* LiEuPSe4 in Ama2: GGA-PBEsol computed bandgap 0.06 eV; vs measured: optical gap = 2.0 eV (at an unstated temperature)
* γ-CsPbI3 in Pnma: HSEsol computed bandgap 2.16 eV
* laurite (ruthenium disulfide), structure from r2SCAN relaxation: mBJ computed bandgap 1.24 eV; vs measured: band gap = 1.3 eV (pyrite, indirect, approximate, optical absorption)
* monoclinic tin selenohypodiphosphate in No. 14: HSE06 computed bandgap 1.94 eV; vs measured: band gap = 1.73 eV (single crystal)
* trigonal cesium nitrate in No. 144: r2SCAN+D4 computed bandgap 4.00 eV
* half-Heusler yttrium platinum antimonide: GGA-PBEsol computed bandgap 0.34 eV; vs measured: band gap = 0.16 eV (high-temperature resistivity)
* monoclinic strontium yttrium niobate in No. 14: r2SCANh computed bandgap 4.72 eV; vs measured: band gap = 3.9 eV (powder, diffuse reflectance)
* spessartine (Mn₃Al₂Si₃O₁₂): HSEsol computed bandgap 5.35 eV
* rock-salt SnTe in Fm-3m: revPBE+D3 computed bandgap 0.00 eV; vs measured: band gap = 0.18 eV (NaCl type, 300 K)
* tetragonal ordered In₀.₅Al₀.₅P in No. 122, structure from r2SCAN relaxation: HSE06 computed bandgap 2.35 eV; vs measured: In0.5Al0.5P (alloy, F-43m): smallest direct gap = 2.69 eV (film, 5 K)
* monoclinic Y₂Mo₄O₁₅ in No. 14: GGA-PBEsol computed bandgap 3.32 eV; vs measured: optical gap = 3.5 eV (roughly, from a Tauc plot for an indirect gap, at an unstated temperature, by diffuse reflectance, on a powder)
* cubic calcium zirconate: LDA computed bandgap 3.29 eV